Calculated properties

Within hybrid DFT (HSE06), the neutral point defect Ga_Au (site 2 of 3) in Sr2Au4Zn3Ga (space group P-4m2) (cell size N_atoms = 30) is found to have a density of states within about 0.4 eV of the Fermi level of 0.347 states/eV per atom.

A two-dimensional (2D) nanosheet of In2Te3 (diindium tritelluride) (space group C2/m) (1-layer) was studied in r2SCAN+D3(BJ), where its ionization potential equals 5.07 eV.

Within hybrid DFT (HSE06), the neutral point defect V_In in InSn2Se4 (space group I-42d) (28-atom supercell, elemental reference states) (remark: doubtful: it includes the strain energy of another functional's geometry) is found to have a formation energy of 2.14 eV.

a MgIr4(110) slab (space group I4/m) (d_slab = 8.6 Å) was studied in hybrid DFT (HSE06), where its density of states within about 0.2 eV of the Fermi level equals 0.509 states/eV per atom.

a Pb2SSe(110) slab (space group I41/amd) (d_slab = 10.6 Å) was studied in DFT (r2SCAN), where its ionization potential equals 4.50 eV.

an Y8Ti(100) slab (space group I4/mmm) (d_slab = 10.4 Å) was studied in hybrid DFT (HSE06) (remark: doubtful: it includes the strain energy of another functional's geometry), where its surface energy equals 1.07 J/m².

BaCaO2 (space group Pnma) was studied in HSEsol, where its calculated band gap equals 4.18 eV.

Within DFT (r2SCAN), the neutral point defect V_Cu in IrCuB (space group Fdd2) (cell size N_atoms = 24) is found to have a density of states within about 0.4 eV of the Fermi level of 0.227 states/eV per atom.

Within DFT (LDA), Sn substituting for Pt (next to 6 Te) in Pt2Te3 (space group R-3m) (1 in 16) (remark: doubtful: it includes the strain energy of another functional's geometry) is found to have a substitution energy of 1.42 eV.

Within DFT (r2SCAN), Ni3Au5 (space group Cmmm) is found to have a density of states within about 0.4 eV of the Fermi level of 0.904 states/eV per atom, a spin polarisation near the Fermi level of -62.23 % and a largest spin moment on one atom of 0.754 μB.

a HfAu5(100) slab (space group C2/m) (d_slab = 8.8 Å) was studied in HSE12s, where its calculated band gap equals 0.00 eV.

a RbLiBr2(100) slab (space group Immm) (d_slab = 10.7 Å) was studied in hybrid DFT (HSE06), where its calculated smallest direct gap equals 5.036 eV.

Within DFT (PBEsol), the (100) surface of Cd4HgTe5 (space group I-4m2) (9.2 Å film) is found to have a calculated band gap of 1.18 eV. As measured, bulk Cd4HgTe5 (alloy, F-43m) has a band gap of 1.05 eV (300 K, optical transmission).

The point defect Cu_Ni in IrNi (space group R-3m) (site fraction 1/16) was studied in hybrid DFT (HSE06) (remark: doubtful: it includes the strain energy of another functional's geometry), where its substitution energy equals 0.04 eV.

The point defect Ta_Ca in Ca2Pd3Ga (space group R-3m) (dopant: Ta, 6.25%) was studied in DFT (LDA), where its density of states within about 0.4 eV of the Fermi level equals 0.463 states/eV per atom.

Within DFT (r2SCAN), the point defect Nb_Ti (site 1 of 2) in Ti3Rh2NiGaAl2 (space group Amm2) (dopant: Nb, 11.1%) is found to have a lattice constant a of 3.008 Å, a lattice constant b of 12.30 Å, a lattice constant c of 7.107 Å, a mean distance from the doped site to its 13 nearest neighbours of 2.826 Å and a change in volume per atom of 0.318 %.

A neutral Bi-on-Se antisite (site 2 of 2) in HBiSe2O6 (space group Cmc21) (60-atom cell) was studied in DFT (LDA), where its net spin moment of the cell equals 0.997 μB and its largest spin moment on one atom equals 0.113 μB.

Within r2SCAN+D3(BJ), a two-dimensional (2D) nanosheet of NbSe2Br2 (space group C2/m) (2-layer) is found to have a cleavage energy of 0.28 J/m².

a BaCaF2(10-10) slab (space group R-3m) (d_slab = 11.3 Å) was studied in DFT (r2SCAN), where its surface energy equals 0.55 J/m².

Within DFT (PBEsol), Sr6AlGaO2 (space group Fm-3m) (remark: doubtful: the cell and its end members may not have kept one structure) is found to have an energy of mixing from Sr3GaO and Sr3AlO in the Pm-3m structure of 0.502 meV/atom.

The (11-20) surface of TaCoNiSi3 (space group R3m) (3.9 Å film) was studied in SOGGA, where its work function equals 4.48 eV.

TbTi2Ga4 (space group I4/mmm) was studied in DFT (PBEsol), where its density of states within about 0.4 eV of the Fermi level equals 1.609 states/eV per atom, its spin polarisation near the Fermi level equals -50.78 % and its largest spin moment on one atom equals 5.942 μB.

alpha-titanium sesquioxide was studied in r2SCAN+D3(BJ), where its calculated band gap equals 0.00 eV. As measured, Ti2O3 (R-3c) has a band gap of 0.1 eV (corundum, earlier experiment).

KAgCl3 (space group C2/c) was studied in SCAN (remark: doubtful: it includes the strain energy of another functional's geometry), where its formation energy equals -1.22 eV per atom.